NaInGeO4 [I-4] / DD-RSH-CAM / calculated band gap: 6.63 eV
ordered Mg0.5Zn0.5Se [Pmma] / DFT-HSE06 / calculated smallest direct gap: 2.589 eV
Li2Ga2S2TeSe [C2] / PET-OMAD-S+D3(BJ) (machine-learned potential) / shear modulus (Hill average): 17.86 GPa / Young's modulus (Hill average): 47.01 GPa / highest zone-centre vibration of the computed cell: 407.5 cm⁻¹ / energy of mixing from LiGaSTe and LiGaSSe in the I212121 structure: 2.634 meV/atom / Poisson's ratio (Hill average): 0.316 / longitudinal speed of sound in a polycrystal: 4.028 km/s
Co3NCl2I [Pm] / r²SCAN+rVV10 (remark: doubtful: two programs disagree under rVV10) / net moment: 0.71 μB/atom
baddeleyite-type TaNO, biaxially strained by -2% in the (001) plane / DFT-PBEsol / lowest optical phonon at the zone centre (negative if imaginary): 135.4 cm⁻¹ / mean electronic relative permittivity: 8.964 / long-wavelength refractive index (mean over directions): 2.994
Si13C [I-4m2], at the lattice parameters of Ge13C / DFT-r2SCAN / mean distance to the nearest neighbour: 2.381 Å / mean distance from the Si site to its 4 nearest neighbours: 2.409 Å
ordered Sc2Hf0.5Ti0.5Ir3 [C2/m], biaxially strained by +1% in the (100) plane / HSEsol / density of states within about 0.4 eV of the Fermi level: 0.254 states/eV per atom / energy relative to the unstrained cell: 3.952 meV/atom / mean in-plane stress, positive in tension: 3.835 GPa
Mg2SiO4 [Cmc21] / LC-ωPBE / volume: 8.6 Å³/atom; vs observed: Mg2SiO4 (Pnma): volume = 10.34 Å³/atom (296 K, diffraction)
Pt3Mg [Cmmm] / DFT-PBEsol / lowest optical phonon at the zone centre (negative if imaginary): 80.14 cm⁻¹ / electron-phonon coupling constant λ: 0.262 / electrons' mean free path at 300 K: 11.61 nm
BaMgBiBr [R-3m] / DFT-PBEsol / volume: 34.6 Å³/atom
ordered Ge0.25Si0.75 [C2/m] / DFT-HSE06 / calculated band gap: 1.07 eV
YTi3Al8 [R3m] / DFT-r2SCAN (remark: doubtful) / phonon-limited resistivity at 300 K: 46.8 μΩ cm
MgZr2In [Fmmm] / r²SCAN+SOC / density of states within about 0.4 eV of the Fermi level: 0.843 states/eV per atom
stannite CuZn2InS4 [I-42m], +1.6% uniaxial strain along [110] / DFT-HSE06 / calculated smallest direct gap: 2.027 eV / energy relative to the unstrained cell: 1.357 meV/atom / uniaxial stress, positive in tension: 1.305 GPa
TiRuNiAl [F-43m] / SCAN / density of states within about 0.2 eV of the Fermi level: 0.693 states/eV per atom / mean Fermi velocity: 3.474 10⁵ m/s
SrGaAlTe4 [P4/nbm] / DFT-PBEsol / calculated band gap: 0.69 eV